Calculated properties

| Formula | Space group | Case | Theory | Remark | Volume [Å^3/atom] | lab value |
|---|---|---|---|---|---|---|
| RuSr2S4 | I4/mmm | external pressure of 1 GPa | r²SCAN | - | 22.5 | - |
| Ge4SSe3 | Pm | - | DFT-LDA | doubtful: it relaxed to a cell whose proportions differ from the given one's by over 8% | 21.6 | - |
| lakargiite (calcium zirconium trioxide) | - | - | MACE-MPA-0 (machine-learned potential) | - | 13.4 | volume = 12.87 Å³/atom (diffraction) |
| antimony sesquioxide | P6_3mc | external pressure of 4 GPa | MS-B86bl | - | 13.4 | Sb2O3 (Fd-3m) at ambient pressure: volume = 17.17 Å³/atom (diffraction) |
| Ag3Mg | Pmmn | - | PET-MAD-S 1.6 (machine-learned potential) | - | 17.6 | Ag3Mg (Pm-3m): volume = 17.34 Å³/atom (diffraction) |
| IrNiGe2 | P2_1/m | - | GGA-PBEsol | - | 13.9 | - |
| α-PbO2-type SnO2 | Pbcn | -1.2% uniaxial strain along [001] | HSE | - | 11.8 | unstrained SnO2 (P42/mnm): volume = 11.92 Å³/atom (diffraction) |
| Be12Ti | I4/mmm | - | r²SCAN | - | 8.6 | - |
| PdCu8 | I4/mmm | - | MEAM (force field) | - | 11.9 | - |
| HfSeS4 | P2/m | - | PET-OMAD-S+D3(BJ) (machine-learned potential) | - | 20.0 | - |
| SnNi2La2SiAs2 | P4mm | - | PET-MAD-S 1.6 (machine-learned potential) | - | 21.3 | - |
| Nb5Te4 | I4/m | under uniaxial strain of +2% in the [001] direction | PET-OMat-S (machine-learned potential) | - | 22.9 | unstrained Nb5Te4 (I4/m): volume = 21.63 Å³/atom (diffraction) |
| lead monosulfide | Amm2 | (001) biaxial strain, ε = +1% | PET-OMAD-S (machine-learned potential) | doubtful: it relaxed to a cell whose proportions differ from the given one's by over 8% | 29.1 | unstrained PbS (Fm-3m): volume = 25.86 Å³/atom (120 K, diffraction) |
| Ba2HfZrF12 | C222 | - | GGA-PBEsol | - | 14.7 | - |
| TiHfCa2O6 | I4/m | external pressure of 1.5 GPa | GGA-PBEsol | - | 11.8 | - |
| GaFeZr4 | P4/mcc | - | r²SCAN | - | 19.7 | - |